DFT results

[GW (G0W0@r2SCAN)] alpha-HgS: calculated band gap = 2.36 eV; vs experimental value: band gap = 2.0 eV
[r2SCAN shifted to the HSE06 gap] SnRuNbLi in No. 216: refractive index at long wavelengths = 4.64, electronic permittivity = 21.5, refractive index at 589 nm = 6.40, onset of direct absorption at 1 per μm = 1.74 eV, calculated onset above band gap = 0.74 eV, onset of direct absorption at 10 per μm = 1.80 eV